Simulation summary

With PBEsol, we obtain for GaAlSb2 (space group R3m) (-2.4% biaxial strain in the (0001) plane) a strain normal to the (0001) plane of 1.319 %. Calculations on CdZn3O4 (space group Amm2) with WC yield a transverse speed of sound in a polycrystal of 2.115 km/s and an elastic Debye temperature of 301.8 K. Calculations on BaCaHfZrO6 (space group Pmmm) with PBEsol yield a longest distance from Hf to its first shell of neighbours of 2.062 Å. With PBE+D3(BJ), we obtain for In3PSb2 (space group No. 119) (+1.5% biaxial strain in the (001) plane) a lowest optical phonon at the zone centre (negative if imaginary) of 34.82 cm⁻¹. With HSE06@PBE, we obtain for In3P2As (space group Imm2) a calculated smallest direct gap of 0.932 eV. With vdW-DF2, we obtain for HT-LiCoO2 (+3% biaxial strain in the (0001) plane) a volume of 9.2 Å³ per atom. In the lab, unstrained LiCoO2 (R-3m) shows a volume of 8.04 Å³/atom (298 K, diffraction). With LDA, we obtain for ordered SnW0.5Mo0.5S4 (space group No. 25) (+3% uniaxial strain along [100], other dimensions held) (remark: doubtful: a control may not isolate what it is meant to, or may not be quite as described) a density of states within about 0.4 eV of the Fermi level of 0.318 states/eV per atom. Calculations on Ru7Ir3 (space group P3m1) with PBE yield a density of states within about 0.2 eV of the Fermi level of 0.851 states/eV per atom.